Simulation summary

We ran PBEsol+DMFT at 600 K with no U on the anions on FePtO<sub>4</sub> (space group Cmmm, No. 65) and found that its T<sub>vis</sub> of a 10 nm metal film from DMFT is 47 %, its ∫σ<sub>DMFT</sub>(ω)dω/∫σ<sub>band</sub>(ω)dω for ħω below 0.5 eV is 48 %, its DMFT-calculated solar-weighted absorptance of the optically smooth metal is 69 %, its α<sub>DMFT</sub>(λ = 633 nm) is 27.0 per μm, its 633 nm optical reflectivity within DMFT is 33 % and its paramagnetic-phase gap from DMFT optics is 0.0 eV. We ran r2SCAN+rVV10 on Li<sub>2</sub>ZnSiSe<sub>4</sub> (space group I-42m, No. 121) and found that its bulk modulus B<sub>0</sub> is 44 GPa. We ran r2SCAN+U on LaMnSbO<sub>6</sub> (space group P312, No. 149) and found that its total magnetic moment per atom is 0.00 Bohr magnetons per atom. When Na<sub>2</sub>ZnSe<sub>2</sub> (space group Ibam, No. 72) is calculated with HSE06, the calculated E<sub>gap</sub> is 2.94 eV. Experimentally, it has a band gap of 2.9 eV (powder, diffuse reflectance).